Simulation summary

With PET-OMat-S (machine-learned potential), we obtain for CsCu2Br3 in No. 63 (fixed CsCu2I3 cell) (remark: without LO-TO splitting) a highest-frequency Γ mode without LO–TO splitting of 162 1/cm. Calculations on villiaumite (NaF) with PBE (remark: without LO-TO splitting) yield a highest-frequency Γ mode without LO–TO splitting of 226 1/cm. Measurements on NaF (Fm-3m) find a highest zone-centre phonon of 250.5 cm⁻¹. With MACE-MPA-0 (machine-learned potential), we obtain for HfWO4 in No. 123 (remark: without LO-TO splitting) a highest-frequency Γ mode without LO–TO splitting of 600 1/cm. Calculations on IrNi3Si8 in No. 65 with GFN1-xTB (tight binding) (remark: without LO-TO splitting) yield a highest-frequency Γ mode without LO–TO splitting of 290 1/cm. Calculations on K2CaC2O6 in R-3m (+4.5% uniaxial strain along [1-100], other dimensions held) with PBEsol (remark: without LO-TO splitting) yield a highest-frequency Γ mode without LO–TO splitting of 1401 1/cm. Experimentally, unstrained K2CaC2O6 (R-3m) has a highest zone-centre phonon of 1401 cm⁻¹ (Raman spectroscopy). Calculations on HfTa2C3 in No. 12 with PET-OMat-S (machine-learned potential) (remark: without LO-TO splitting) yield a highest-frequency Γ mode without LO–TO splitting of 692 1/cm. With GFN1-xTB (tight binding), we obtain for In2PAs in P3m1 (-1.5% uniaxial strain along [0001], other dimensions held) (remark: without LO-TO splitting) a highest-frequency Γ mode without LO–TO splitting of 336 1/cm. Calculations on TaW2Mo in No. 10 with r2SCAN (remark: without LO-TO splitting) yield a highest-frequency Γ mode without LO–TO splitting of 244 1/cm. Calculations on InBNAs in P-6m2 with r2SCAN+D3(BJ) (remark: without LO-TO splitting) yield a highest-frequency Γ mode without LO–TO splitting of 741 1/cm. Calculations on Hf3CN2 in P2/m with PET-OMAD-S (machine-learned potential) (remark: without LO-TO splitting) yield a highest-frequency Γ mode without LO–TO splitting of 641 1/cm. Calculations on KCl with WC (remark: without LO-TO splitting) yield a highest-frequency Γ mode without LO–TO splitting of 145 1/cm. Measurements on KCl (Fm-3m) find a highest zone-centre phonon of 145.4 cm⁻¹. Calculations on rocksalt PbSe ((001) biaxial strain, ε = -1.6%) with PET-OMat-S (machine-learned potential) (remark: without LO-TO splitting) yield a highest-frequency Γ mode without LO–TO splitting of 53 1/cm. As measured, unstrained PbSe (rock-salt, Fm-3m) has a zone-centre TO phonon of 5.5 meV. With Stillinger-Weber (force field), we obtain for Zn2SeTe in No. 156 (pressurized to 2 GPa) (remark: without LO-TO splitting) a highest-frequency Γ mode without LO–TO splitting of 322 1/cm. Calculations on MoSSe in No. 164 (+4.5% strain along [0001], no Poisson relaxation) with PBE+D3(BJ) (remark: without LO-TO splitting) yield a highest-frequency Γ mode without LO–TO splitting of 436 1/cm. In experiments on MoSSe (Janus 2H-type monolayer, P3m1), the highest zone-centre phonon is 441 cm⁻¹ (monolayer, 298 K, Raman). Calculations on Cs3Cl2Br in No. 187 with PET-MAD-S 1.6 (machine-learned potential) (remark: without LO-TO splitting) yield a highest-frequency Γ mode without LO–TO splitting of 149 1/cm. With PBEsol, we obtain for tetragonal BaO2 in I4/mmm (+1% uniaxial strain along [100]) (remark: without LO-TO splitting) a highest-frequency Γ mode without LO–TO splitting of 920 1/cm. As measured, unstrained BaO2 (I4/mmm) has a highest zone-centre phonon of 843 cm⁻¹ (powder, Raman). Calculations on kesterite Ag2ZnSiSe4 with PBEsol (remark: without LO-TO splitting) yield a highest-frequency Γ mode without LO–TO splitting of 385 1/cm. Calculations on GaSb with r2SCAN (remark: without LO-TO splitting) yield a highest-frequency Γ mode without LO–TO splitting of 225 1/cm. In the lab, it shows a highest zone-centre phonon of 225.6 cm⁻¹ (zinc blende, Raman scattering). Calculations on SnSi7C8 in No. 8 with MACE-MPA-0+D3(BJ) (machine-learned potential) (remark: without LO-TO splitting) yield a highest-frequency Γ mode without LO–TO splitting of 861 1/cm. With PET-MAD-S 1.6 (machine-learned potential), we obtain for InGa2Sb3As2P4 in No. 1 (remark: without LO-TO splitting) a highest-frequency Γ mode without LO–TO splitting of 362 1/cm. Calculations on HfCrTiN3 in No. 156 with MACE-MPA-0 (machine-learned potential) (remark: not the ground state; without LO-TO splitting) yield a highest-frequency Γ mode without LO–TO splitting of 481 1/cm. Calculations on PbBi2TiO6 in Pmm2 with SevenNet-0 (machine-learned potential) (remark: without LO-TO splitting) yield a highest-frequency Γ mode without LO–TO splitting of 850 1/cm. Calculations on Al2SeS in No. 187 (fixed Ga2SeS cell) with PBE+D3(BJ) (remark: without LO-TO splitting) yield a highest-frequency Γ mode without LO–TO splitting of 477 1/cm. Calculations on ZrSiC2 in P63mc with PBE (remark: without LO-TO splitting) yield a highest-frequency Γ mode without LO–TO splitting of 784 1/cm. With optB88-vdW, we obtain for cubic VC (remark: without LO-TO splitting) a highest-frequency Γ mode without LO–TO splitting of 530 1/cm. With PBE, we obtain for VTe2 in No. 164 (remark: without LO-TO splitting) a highest-frequency Γ mode without LO–TO splitting of 282 1/cm. With MACE-MPA-0+D3(BJ) (machine-learned potential), we obtain for Y2PbSnO6 in No. 155 (remark: without LO-TO splitting) a highest-frequency Γ mode without LO–TO splitting of 616 1/cm. With vdW-DF-C09, we obtain for BaPd2Bi2 in P4/mmm (remark: without LO-TO splitting) a highest-frequency Γ mode without LO–TO splitting of 172 1/cm. With PET-OMat-S (machine-learned potential), we obtain for Ru2Ni in No. 189 (remark: without LO-TO splitting) a highest-frequency Γ mode without LO–TO splitting of 261 1/cm. With vdW-DF, we obtain for SnGe2C in No. 156 (remark: without LO-TO splitting) a highest-frequency Γ mode without LO–TO splitting of 604 1/cm. Calculations on MnFe2Ni9 in No. 65 with PET-OMat-S (machine-learned potential) (remark: without LO-TO splitting) yield a highest-frequency Γ mode without LO–TO splitting of 285 1/cm. Calculations on NaLuAg8Sb4 in No. 12 with PET-OMAD-S (machine-learned potential) (remark: without LO-TO splitting) yield a highest-frequency Γ mode without LO–TO splitting of 181 1/cm.